Compound; Space group; System; Method; Remark; Result; experiment
Fe3B; Pnma; +1.5% uniaxial strain along [001], other dimensions held; HSE06; -; total magnetic moment per atom 2.0 μB per atom; -
MnAg3; Pm-3m, cubic; lattice fixed to that of MnPt3; PBEsol; -; "DOS near E_F (about ±0.2 eV) 0.751 states/eV per atom; Fermi-surface average of v_F 3.686 10⁵ m/s; DOS spin polarization near E_F -61.02 %; G_VRH 53.52 GPa; aggregate Young's modulus Y (VRH) 147.5 GPa; elastic stiffness coefficient c11 232.9 GPa"; -
Gd2CuO4 (gadolinium copper oxide); I4/mmm, tetragonal; -; HSE06; -; calculated energy band gap 0.0 eV; band gap = 1.41 eV (powder, diffuse reflectance)
K2TaI6; Fm-3m; -; MACE-MPA-0 (machine-learned potential); without LO-TO splitting; highest-frequency Γ mode without LO–TO splitting 150 cm⁻¹; -